DFT results

PZn₄ [Pm3̄m] | r²SCAN | calculated E_gap: 0.00 eV
AlPtV₆ [Pm3̄] | BLYP | calculated E_gap: 0.00 eV
O₄S₃Sn₄Te [I4mm] | rev-vdW-DF2 | calculated E_gap: 0.00 eV
CuFe₂Zr₃ [P4/mmm] | TM | calculated E_gap: 0.00 eV
AgCu₄Sn [C2] | HSE12s | calculated E_gap: 0.00 eV
Ge₂Ni₇Si₂ [P3m1], 6 GPa | GGA-PBEsol | calculated E_gap: 0.00 eV
AlAs₃Ga₃P [Pmm2], under uniaxial strain of -3% in the [100] direction | r2SCANh | calculated E_gap: 1.68 eV
KSc2Br6 [P-31m] | rSCAN | calculated E_gap: 0.00 eV
B2 calcium telluride, 0.5 GPa | MS-B86bl | calculated E_gap: 0.18 eV; vs measured: CaTe (Fm-3m) at ambient pressure: optical gap 4.1 eV
Ca₂MnO₃ [Immm] | HSE | calculated E_gap: 4.18 eV
BaEuCu2Se2F2 [P4mm], +1% biaxial strain in the (001) plane | r²SCAN | calculated E_gap: 0.34 eV
orthorhombic BaCu₂Se₂ | M06-HF | calculated E_gap: 6.97 eV; vs measured: band gap 1.8 eV (powder, 295 K, diffuse reflectance)
ordered Ge₀.₅Si₀.₅O₂ [C222₁], (010)-plane biaxial strain: +1.5% | HSE06@PBE | calculated E_gap: 6.31 eV
n-decane (C₁₀H₂₂), 1 GPa | mBJ | calculated E_gap: 9.28 eV
MoO₆Sr₃ [C2/m], 20 GPa | HSE | calculated E_gap: 3.81 eV
SeTe₂Zn₃ [C222] | HSE | calculated E_gap: 1.33 eV
C₉H₇N₅ [P1̄], 4.5 GPa | evGW0@PBEsol | calculated E_gap: 5.79 eV
ordered Mg₀.₂₅Cd₀.₇₅Te [Pc] | DD-RSH-CAM | calculated E_gap: 2.03 eV
C₂H₈INOGe [P1̄], 4.5 GPa | DFT-LDA | calculated E_gap: 2.67 eV
BiAsO4 [I41/amd] | r²SCAN (remark: doubtful: two programs disagree under PBEsol) | calculated E_gap: 3.95 eV
Sr2SiPtO6 [I4/m], on the lattice of Sr2TiPtO6 | HSE | calculated E_gap: 1.45 eV
CrGa [P2₁3] | PBEsol+DMFT (remark: not the ground state) | calculated E_gap: 0.00 eV
ordered W₀.₈Mo₀.₂N [P6̄m2] | GGA-PBEsol | calculated E_gap: 0.00 eV
C₅FeSe₅ [C2/c] | HSE | calculated E_gap: 2.24 eV